monoclinic ZrHfS4 (P21/m, #11), In on the Zr site, 1/4 substitution
functional: HSE06
computed widest gap near the Fermi level: 1.323 eV
computed gap between filled and empty levels: 0.000 eV

InAlN2 (I-42d)
functional: PBEsol
computed widest gap near the Fermi level: 1.243 eV
computed gap between filled and empty levels: 1.243 eV
expt.: Al0.5In0.5N (alloy, wurtzite, P63mc): optical gap 2.56 eV (film, sputtered on sapphire, degenerate n-type 10^20-10^21 cm-3, Burstein-Moss shifted)

4H-SiC (P63mc, #186), B on the C site (site 1 of 2), 1/16 substitution
functional: PBEsol
computed widest gap near the Fermi level: 1.403 eV
computed gap between filled and empty levels: 0.000 eV
expt.: undoped SiC (4H polytype, P63mc): band gap 3.26 eV

orthorhombic MoWO6 (Cmcm, #63), vanadium on the W site, 1/4 substitution
functional: PBE
computed widest gap near the Fermi level: 0.360 eV
computed gap between filled and empty levels: 0.000 eV

monoclinic GeSi3O8 (C2, #5), neutral missing Si atom (site 2 of 2), cell size N_atoms = 24
functional: PBE
computed widest gap near the Fermi level: 2.870 eV
computed gap between filled and empty levels: 1.157 eV

Bi2Sb2SeTe5, two-dimensional crystal
functional: HSE06
computed widest gap near the Fermi level: 1.056 eV
computed gap between filled and empty levels: 1.056 eV

zinc-blende BAs, neutral antisite As on the B sublattice, cell size N_atoms = 54
functional: GFN1-xTB (tight binding)
computed widest gap near the Fermi level: 0.919 eV
computed gap between filled and empty levels: 0.000 eV
expt.: undoped BAs (F-43m): band gap 1.8 eV (approximate value)

monoclinic TiMgO3 (C2/m, #12), neutral missing O atom (5-fold site), cell size N_atoms = 30
functional: BLYP
computed widest gap near the Fermi level: 2.138 eV
computed gap between filled and empty levels: 0.533 eV
expt.: undoped TiMgO3 (R-3): band gap 3.7 eV (298 K)

monoclinic La2O3 (C2/m, #12), at a (11-20) biaxial strain of -4.5%
functional: HSE06
computed widest gap near the Fermi level: 5.092 eV
computed gap between filled and empty levels: 5.092 eV
expt.: unstrained La2O3 (P-3m1): band gap 5.5 eV (optical edge)

Al4TeSeS2, neutral missing Se atom in a sheet, cell size N_atoms = 32
functional: HSE06@PBE
computed widest gap near the Fermi level: 1.864 eV
computed gap between filled and empty levels: 1.864 eV

monoclinic CrCuO2 (C2/m, #12), Sn on the Cr site, 1/8 substitution
functional: r²SCAN
remark: doubtful: the moment doesn't fit the electron count, so bands are partly filled on this k-mesh
computed widest gap near the Fermi level: 1.801 eV
computed gap between filled and empty levels: 0.000 eV
expt.: undoped CrCuO2 (R-3m): band gap 3.2 eV

triclinic Si4Ge3Sn (P1, #1)
functional: r2SCAN+rVV10
computed widest gap near the Fermi level: 0.447 eV
computed gap between filled and empty levels: 0.447 eV

InPS4 (I-4)
functional: HSE06@PBE
computed widest gap near the Fermi level: 3.353 eV
computed gap between filled and empty levels: 3.353 eV
expt.: band gap 3.44 eV

tetragonal NbTaMgO6 (P-421m, #113)
functional: PBE
computed widest gap near the Fermi level: 2.465 eV
computed gap between filled and empty levels: 2.465 eV

B3 BeS
functional: revPBE
computed widest gap near the Fermi level: 3.215 eV
computed gap between filled and empty levels: 3.215 eV
expt.: band gap 5.5 eV

trigonal W2S3Se (P3m1, #156)
functional: PBEsol
computed widest gap near the Fermi level: 0.603 eV
computed gap between filled and empty levels: 0.603 eV

calcite-type GaBO3
functional: WC
computed widest gap near the Fermi level: 4.139 eV
computed gap between filled and empty levels: 4.139 eV

cubic Ga3AlP4 (P-43m, #215), Si on the Ga site, 1/12 substitution
functional: r2SCAN+rVV10
computed widest gap near the Fermi level: 1.775 eV
computed gap between filled and empty levels: 0.000 eV

rhombohedral CrAgSe2 (R3m, #160), at a (0001) biaxial strain of +1%
functional: PBE
computed widest gap near the Fermi level: 0.558 eV
computed gap between filled and empty levels: 0.558 eV
expt.: unstrained CrAgSe2 (ordered layered phase, R3m): band gap 0.5 eV (single crystal, optical conductivity from reflectivity)

monoclinic K6Si2O7 (P21/c, #14)
functional: HSE06+D3(BJ)-ATM
computed widest gap near the Fermi level: 5.254 eV
computed gap between filled and empty levels: 5.254 eV

orthorhombic NbTa3O10 (Amm2, #38), neutral missing O atom (site 1 of 6), cell size N_atoms = 28
functional: PBEsol
computed widest gap near the Fermi level: 1.583 eV
computed gap between filled and empty levels: 0.666 eV

argutite (GeO2), neutral missing O atom, cell size N_atoms = 24
functional: PBE+D3(BJ)
computed widest gap near the Fermi level: 1.127 eV
computed gap between filled and empty levels: 1.127 eV
expt.: undoped GeO2 (rutile, P42/mnm): band gap 4.68 eV

rhombohedral AgP2BiSe6 (R-3, #148), Te on the Se site (1-fold site), 1/24 substitution
functional: HSE06
computed widest gap near the Fermi level: 1.940 eV
computed gap between filled and empty levels: 1.940 eV
expt.: undoped AgP2BiSe6 (R-3): band gap 1.44 eV (single crystal, optical transmission)

monoclinic CdCl2 (C2/m, #12)
functional: HSE06@PBE
computed widest gap near the Fermi level: 4.751 eV
computed gap between filled and empty levels: 4.751 eV
expt.: CdCl2 (phase not stated): band gap 6.7 eV (35 K, approximate, onset of interband transition above exciton peak, reflectance)

Zn2SnGeO6 (R3), Si substituting for Ge, 1 in 4
functional: LDA
computed widest gap near the Fermi level: 1.219 eV
computed gap between filled and empty levels: 1.219 eV

zinc-blende ZnS, neutral missing S atom, cell size N_atoms = 32
functional: r²SCAN
computed widest gap near the Fermi level: 2.561 eV
computed gap between filled and empty levels: 2.561 eV
expt.: undoped ZnS (zincblende, F-43m): band gap 3.54 eV (300 K, direct)

Rb2PtCl4 (P4/mmm), Bi substituting for Pt, 1 in 4
functional: HSEsol
computed widest gap near the Fermi level: 1.745 eV
computed gap between filled and empty levels: 1.745 eV
net spin moment of the cell: 1 μB
largest spin moment on one atom: 0.567 μB

GeS2, two-dimensional crystal
functional: HSE06
computed widest gap near the Fermi level: 2.541 eV
computed gap between filled and empty levels: 2.541 eV

orthorhombic Zr3HfO8 (Immm, #71), vanadium on the Zr site (site 1 of 2), 1/6 substitution
functional: PBEsol
computed widest gap near the Fermi level: 1.261 eV
computed gap between filled and empty levels: 0.000 eV

rhombohedral ZnK4P2 (R-3m, #166)
functional: PBE
computed widest gap near the Fermi level: 0.966 eV
computed gap between filled and empty levels: 0.966 eV

Cd2Zn2S3Se (P3m1), N substituting for S (site 2 of 3), 1 in 12
functional: PBE
computed widest gap near the Fermi level: 0.777 eV
computed gap between filled and empty levels: 0.000 eV

orthorhombic AgLi2Sb (Cmcm, #63)
functional: PBE0@PBE
computed widest gap near the Fermi level: 1.147 eV
computed gap between filled and empty levels: 1.147 eV